Calculated properties

DFT-PBEsol gives a monoclinic C1 Nb1 V1(0 1 0) slab (P2$_{1}$/m, No. 11) (slab thickness = 6.0 Å) a mean NN distance of 2.013 Å, a geometric slab thickness excluding atomic radii of 4.475 Å and a shortest interatomic distance of 1.965 Å.

GFN1-xTB (tight binding) gives trigonal Al2 Ga1 P3 (P3m1, No. 156) a B$_{0}$ of 64 GPa.

PET-MAD-S 1.6 (machine-learned potential) predicts that a monoclinic Al1 Ga1 S3(0 1 0) slab (Cm, No. 8) (slab thickness = 5.4 Å) has a surface energy per unit area of 0.29 J/m2.

DFT-PBE predicts that substitutional phosphorus on the silicon site (site 4 of 5) in 15R-silicon carbide (1 of 20 replaced) has a lattice parameter a of 3.091 Å, a cell parameter along the c axis of 37.82 Å, an average of the 4 shortest interatomic distances from the doping site of 1.840 Å and a relative change in volume per atom of -0.532 %.

WC predicts that a neutral Nb vacancy in GaNb4Se8 (F-43m) (26-atom cell, from the pure elements) (remark: doubtful: it includes the strain energy of another functional's geometry) has an E$_{f}$ of 3.17 eV.

DFT-PBEsol predicts that Rb2LiFeF6 (P-3m1) has a calculated band-gap energy of 1.47 eV.

DFT-PBEsol gives rhombohedral Nb1 O3 Sr1 (R$\bar{3}$m, No. 166) a mean atomic volume of 13.0 Å³ per atom. Measurements on Nb1 O3 Sr1 (Pnma) find a volume of 13.07 Å³/atom (diffraction).

PBE+D4 gives the (1 1 0) surface of cubic CsCl (cesium chloride) (Pm$\bar{3}$m, No. 221) (slab thickness = 14.0 Å) a calculated band-gap energy of 4.26 eV. Experiment gives bulk CsCl (Pm-3m) a band gap of 8.3 eV.